Q: What does PET-OMAD-S+D3(BJ) (machine-learned potential) give for AlAsGa₂N₄ (#6)?
A: The enthalpy of formation is -0.4 eV/atom.

Q: What does HSE06@PBE give for a sheet of lead selenide (in-plane εxx = εyy = +2.4%)?
A: The IP is 4.9 eV.

Task: estimate the MACE-MPA-0 (machine-learned potential) result for TiSn2PtSe8 (C2/m).
Answer: lowest zone-center optical phonon frequency (negative if imaginary) -60.09 1/cm

Q: What does SCAN give for wurtzite cadmium selenide (#186)?
A: The atomic volume is 29 Å³ per atom.
In the lab, it shows a volume of 28.05 Å³/atom (diffraction).

Q: What does PBEsol give for VSnS₄ (vanadium tin sulfide) (#65) (external pressure of 2 GPa)?
A: The a-axis lattice constant is 7.963 Å, the unit-cell parameter b is 7.995 Å, the c lattice constant is 3.718 Å, the crystallographic density Dx is 4.180 g/cc, the mean nearest-neighbour (NN) spacing is 2.357 Å and the shortest V–neighbor distance in the first coordination shell is 2.317 Å.

Q: What does PBEsol give for B2 HgLa?
A: The DOS within ~0.2 eV of EF is 1.371 states/eV per atom, the Fermi velocity averaged over the Fermi surface is 3.557 10⁵ m/s, the isotropically averaged Drude plasma energy is 4.904 eV and the ρ0λ averaged over transport directions is 10.04 10⁻¹⁶ Ω m².

Task: estimate the PET-OMat-S (machine-learned potential) result for Cu₂CdSnO₄ (copper cadmium tin oxide) (#164) (-0.75% biaxial strain parallel to (0001)).
Answer: energy difference ΔE with respect to the unstrained lattice 0.681 meV atom⁻¹ and avg. in-plane stress (+ = tension) -0.955 GPa

Task: estimate the PBE result for cubic SrRuO3 (Pm-3m).
Answer: K0 164 GPa
In the lab, SrRuO3 (orthorhombic perovskite, Pnma) shows a bulk modulus of 192 GPa (powder, 300 K, high-pressure XRD equation of state).

Task: estimate the MACE-MPA-0 (machine-learned potential) result for Pb₂TiSnO₆ (lead titanium tin oxide) (#25) (+1.5% biaxial strain parallel to (010)).
Answer: energy difference ΔE with respect to the unstrained lattice 3.163 meV atom⁻¹ and avg. in-plane stress (+ = tension) 2.346 GPa

Q: What does HSE06@PBE give for BaSrHf₂O₆ (barium strontium hafnium oxide) (#123) (P4/mmm ordering, 67% unlike pairs)?
A: The calculated E_gap is 5.4 eV.

Task: estimate the PBE result for C₅GeSi₄ (#119).
Answer: atomic volume 11 Å³ per atom

Task: estimate the LAK result for MnPtNi2 (Cmmm) (remark: not the ground state).
Answer: net spin moment 1.4 μB per atom